Simulation summary

Task: estimate the r²SCAN result for Ag3SiF7 (space group Cm) (remark: signs depend on the cell's orientation).
Answer: e11 coefficient -0.73 C/m2, e12 coefficient -0.62 C/m2, e13 coefficient 0.63 C/m2, e15 coefficient -0.03 C/m2, e24 coefficient -0.05 C/m2 and e26 coefficient -0.28 C/m2

Task: estimate the r²SCAN result for WMn2B4 (space group Immm).
Answer: mean on-site interatomic force constant (IFC) for W 302 N/m, mean on-site interatomic force constant (IFC) for Mn 232 N/m and mean on-site interatomic force constant (IFC) for B 244 N/m

Q: What does r2SCAN + spin-orbit coupling give for electrons in Sc2S3 (space group P-1)?
A: The Seebeck coefficient S at T = 600 K and doping concentration 1e+18 cm⁻³ is -703 uV/K, the Seebeck coefficient S at T = 600 K and doping concentration 1e+19 cm⁻³ is -504 uV/K, the Seebeck coefficient S at T = 600 K and doping concentration 1e+20 cm⁻³ is -306 uV/K and the Seebeck coefficient S at T = 600 K and doping concentration 1e+21 cm⁻³ is -113 uV/K.

Q: What does r2SCAN+rVV10 give for rhombohedral graphite (carbon) (space group R-3m)?
A: The maximum phonon frequency is 1629 1/cm, the DOS-weighted average phonon frequency ω_av is 938 1/cm, the Debye temperature θ_D from the average phonon frequency is 1800 K, the maximum phonon gap width Δω_max is 0 1/cm, the ZPE is 174.5 meV/atom and the specific heat c_v at 298 K is 0.698 kJ/(kg K).
As measured, C (Fd-3m) has a Debye temperature of 2250 K (compiled low-temperature limit).

Task: estimate the r2SCAN+rVV10 result for spinel Er2MgSe4 (remark: 4f levels left out).
Answer: energy above the convex hull 4 meV/atom and crystallographic density D_x 5.91 g/cm³

Task: estimate the r2SCAN + spin-orbit coupling result for ScAgGe (space group P-62m) (remark: The undoped crystal's own electrons and holes change the coefficient by 10 μV/K or more up to 10²⁰ per cm³ at 300 K, up to 10²¹ at 600 K and up to 10²¹ at 900 K, and the second set's often at heavier doping and lower temperature too. Those values, of which some even have their sign reversed, hang on the overlap, and on giving electrons and holes the same relaxation time. r2SCAN can close a real gap. HSE06 gives these bands no gap).
Answer: intrinsic S_aa(300 K) -8 uV/K, intrinsic S_aa(600 K) 15 uV/K, intrinsic S_aa(900 K) 29 uV/K, undoped c-axis Seebeck coefficient at 300 K -20 uV/K, undoped c-axis Seebeck coefficient at 600 K -13 uV/K and undoped c-axis Seebeck coefficient at 900 K 1 uV/K

Q: What does r²SCAN give for monoclinic As2CuO7Sr (space group P21/c) (remark: without LO-TO splitting)?
A: The top zone-centre optical mode is 918 1/cm.

Q: What does r²SCAN give for CaBe2N2 (space group I4/mcm)?
A: The static dielectric constant κ is 14.

Task: estimate the r2SCAN+rVV10 result for GeS2 (space group Ibam) (at 300 K).
Answer: median mean free path of heat-carrying phonons 23 nm, median group velocity of heat-carrying phonons 5.4 km s⁻¹ and median lifetime of the phonons responsible for heat conduction 4.6 ps

Task: estimate the r2SCAN+U result for CaCoTeO6 (space group C2).
Answer: root-mean-square displacement of calcium atoms along a at 298 K 0.087 angstrom, rms displacement u_rms of Ca along [010] at T = 298 K 0.087 angstrom, r.m.s. amplitude of thermal vibration of Ca along the c-axis at T = 298 K 0.074 angstrom, root-mean-square displacement of cobalt atoms along a at 298 K 0.056 angstrom, rms displacement u_rms of Co along [010] at T = 298 K 0.057 angstrom and r.m.s. amplitude of thermal vibration of Co along the c-axis at T = 298 K 0.071 angstrom

Q: What does r²SCAN give for Hf7ZrO16 (space group P-1) (at 300 K)?
A: The median mean free path of heat-carrying phonons is 54 nm, the median group velocity of heat-carrying phonons is 3.1 km s⁻¹ and the median lifetime of the phonons responsible for heat conduction is 16 ps.

Task: estimate the r²SCAN result for trigonal AlBaHSi (space group P3m1).
Answer: average phonon frequency of the Ba atoms 91 1/cm, average phonon frequency of the Al atoms 270 1/cm, average phonon frequency of the Si atoms 247 1/cm and average phonon frequency of the H atoms 1023 1/cm